First-principles data

| Formula | Symmetry | System | Functional | Theoretical E$_g$ [eV] | lab value |
|---|---|---|---|---|---|
| monoclinic NbW$_2$S$_6$ | Cm | two-dimensional structure, 1 layer | rVV10 | 0.00 | - |
| rhombohedral GaAlO$_3$ (0001) | R$\bar{3}$ | 4.5 Å film | HSE06@PBE | 4.39 | GaAlO3 (alloy, R-3c): band gap = 6.45 eV (film, XPS energy-loss onset) |
| tetragonal germanium diselenide (1 1 0) | I$\bar{4}$2d | 8.5 Å film | PBE | 1.49 | bulk GeSe2 (amorphous): optical gap = 2.25 eV |
| monoclinic YAl$_3$P$_2$N$_2$ | Cm | - | SCAN | 1.09 | - |
| paraguanajuatite (bismuth triselenide) | - | two-dimensional structure, 2 layers | HSE06@PBE | 0.85 | Bi2Se3 (tetradymite-type, 6 quintuple layers, R-3m): optical gap = 0.5 eV (few layers, film, 6 layers, optical absorption) |
| trigonal Al$_3$PAs$_2$ (11$\bar{2}$0) | P3m1 | 4.0 Å film | PBE | 2.04 | - |
| Mg2HgZnO4 | Amm2 | - | revPBE+D3(BJ) | 0.72 | - |
| cubic VZn$_3$ | Pm$\bar{3}$m | - | LDA (VWN) | 0.00 | - |
| orthorhombic SiMoN$_2$H$_4$ | Amm2 | two-dimensional structure, 1 layer | HSE06@PBE | 3.07 | - |
| Al2GaInSe5S | Pm | - | HSE06 | 1.69 | - |
| trigonal Sn$_4$TeS$_3$Se$_4$ | P3m1 | two-dimensional structure, 1 layer | r²SCAN | 1.02 | - |
| cubic ZnCd$_3$Te$_4$ | P$\bar{4}$3m | - | B3LYP | 1.82 | - |
| rhombohedral LiAg$_3$H$_4$F$_8$ | R$\bar{3}$m | - | HSE06@PBE | 3.85 | - |
| InAl2SbAs2 | Imm2 | - | HSE06 | 1.24 | - |
| monoclinic W$_2$Se$_3$Te | P2$_1$/m | - | optB86b-vdW | 0.66 | - |
| cubic Cd$_4$Te$_3$Se | P$\bar{4}$3m | - | BLYP | 0.32 | - |
| orthorhombic W$_2$MoSi$_6$ (0 0 1) | Fmmm | 20.4 Å film | rev-vdW-DF2 | 0.00 | - |
| TlInS2-II | R-3m | (11-20) surface, 3.8 Å film | HSE06 | 2.62 | bulk TlInS2 (C2/c): band gap = 2.2 eV (indirect) |
| rhombohedral MgZnSe$_2$ (10$\bar{1}$0) | R$\bar{3}$m | 7.7 Å film | r²SCAN | 0.78 | - |
| monoclinic CdMg$_3$Te$_4$ | Pm | - | HSE06 | 2.72 | CdMg3Te4 (alloy, F-43m): band gap = 2.8 eV (film) |
| Pt2Mo-type VNi$_2$ (1 0 0) | Immm | 6.3 Å film | LDA | 0.00 | - |
| rocksalt cesium iodide (0 0 1) | - | 15.6 Å film | r²SCAN | 4.51 | bulk CsI (Pm-3m): band gap = 6.4 eV |
| orthorhombic calcium iodide (0 0 1) | Pnnm | 6.8 Å film | HSE06@PBE | 4.49 | bulk CaI2 (P-3m1): band gap = 6.0 eV |
| monoclinic Be$_2$TeSe | Cm | - | GW (G0W0 from PBE) | 2.93 | - |
| Rh3Si2 | P-3m1 | (0001) surface, 15.1 Å film | WC | 0.00 | - |
| rhombohedral InGaSSe | R3m | two-dimensional structure, 1 layer | r²SCAN+D4 | 1.79 | - |
| rhombohedral GeSn$_3$O$_8$ | R3m | - | MS2 | 2.03 | - |
| rhombohedral FeVO$_3$ | R3c | - | r²SCAN+rVV10 | 0.00 | - |
| calcite-type ferrous carbonate | - | - | HSE06 | 0.00 | - |
| Ga2AlN2P | I-4m2 | - | PBE0@PBE | 1.48 | - |
| monoclinic Al$_4$GeO$_8$ | C2/m | - | HSE06@PBE | 5.54 | - |
| NbBi | I41md | - | r²SCAN | 0.00 | - |